DFT results

Calculations on CuCNS (P63mc) (-3% uniaxial strain along [11-20]) with HSE yield a lattice parameter a of 3.906 Å, a cell parameter along the c axis of 10.96 Å, a ρ_calc of 2.855 g/cc, a ⟨d_NN⟩ of 1.475 Å, a minimum first-shell distance around C of 1.161 Å and a distance from carbon to the furthest atom in its first coordination sphere of 1.161 Å. As measured, unstrained CuCNS (P63mc) has a = 3.85, c = 10.938 Å. As measured, unstrained CuCNS (phase not stated) has a density of 2.85 g/cm³ (288 to 298 K).
With r²SCAN, we obtain for rhombohedral Ni3C a lattice parameter a of 4.557 Å, a cell parameter along the c axis of 12.84 Å, a ρ_calc of 8.116 g/cc, a ⟨d_NN⟩ of 1.871 Å and a closest interatomic contact involving nickel of 1.871 Å. Experiment gives Ni3C (R-3c) a = 4.553, c = 12.92 Å. Experiment gives Ni3C (trigonal, R-3c) a density of 7.957 g/cm³.